Computed values

| formula | symmetry | case | experimental value | method | remark | result |
|---|---|---|---|---|---|---|
| MnFeNi2 | I-4m2 | (001) plane strained biaxially by +3.6%, remaining dimensions unchanged | - | MEAM (force field) | not the ground state | strain energy per atom 31.29 meV/atom; ⟨σ_∥⟩ (tension positive) 10.97 GPa |
| Ga3PAs2 | Imm2 | - | - | PET-OMAD-S (machine-learned potential) | - | volume 21.8 A^3/atom |
| Na2ZnO2 | Ibam | - | - | HSE06@PBE | - | calculated E_gap 3.02 eV |
| InAl2As3 | Cm | fixed InAl2P3 cell | - | PBE | - | reciprocal of the direction-averaged inverse hole effective mass 0.280 mₑ |
| silica | P213 | +2.4% [110] uniaxial strain | unstrained SiO2 (amorphous, fused quartz fiber): density = 2.2 g/cm³ | PBEsol | - | theoretical density 2.091 g/cm3; mean NN distance 1.615 angstrom; shortest O–neighbor distance in the first coordination shell 1.610 angstrom; largest O–ligand distance in the first coordination shell 1.620 angstrom; strain averaged over the two transverse directions 0.450 % |
| InGa2Al2P5 | R3m | (11-20) plane strained biaxially by +1.5% | - | GFN1-xTB (tight binding) | - | volume 23.1 A^3/atom |
| Li2AgSn | F-43m | - | volume = 17.58 Å³/atom (diffraction) | PW91 | - | volume 17.9 A^3/atom |
| SiGe | Pnma | +3% [010] uniaxial strain | - | GFN1-xTB (tight binding) | - | strain energy per atom 6.757 meV/atom; applied uniaxial stress (σ > 0 for tension) 3.066 GPa |
| HfTiSe2Te2 | P3m1 | (0001) plane strained biaxially by -1.5%, remaining dimensions unchanged | - | r2SCAN+D3(BJ) | - | mean NN distance 2.664 angstrom; shortest Se–neighbor distance in the first coordination shell 2.542 angstrom; largest Se–ligand distance in the first coordination shell 2.628 angstrom |
| GeSi2N4 | R3m | +1.2% uniaxial strain along [1-100] | - | GFN1-xTB (tight binding) | - | strain energy per atom 1.723 meV/atom; applied uniaxial stress (σ > 0 for tension) 4.776 GPa |
| ZrNbMo2N4 | P2/m | (001) plane strained biaxially by +0.75% | - | PBEsol | - | largest N–ligand distance in the first coordination shell 2.267 angstrom; (001) out-of-plane strain -0.352 % |
| Cd2Mg3Se2Te3 | Cm | - | - | r2SCAN | - | formation energy per atom -0.97 eV/atom |